Simulation summary

Ba8Pd3Ag (No. 166) by r2SCAN+rVV10 => Ba–Pd nearest-neighbor distance 3.15 angstrom, Ba–Ag nearest-neighbor distance 3.29 angstrom
SrMgIn (Pnma) by r2SCAN meta-GGA => ratio of absorption cross-section to particle volume for a small sphere suspended in water at wavelengths of 400 to 700 nm 20 μm²/μm³, ratio of absorption cross-section to particle volume for a small sphere suspended in water at wavelengths of 700 to 1350 nm 5.5 μm²/μm³
C2H14N2O6P2 (No. 14) by r2SCAN+rVV10 => V/N 8.6 Å3/atom [lab value: volume 9.12 Å³/atom (293 K, diffraction)]
LiOsO3 (No. 167) by HSE06 hybrid DFT => computed minimum direct band gap 2.00 eV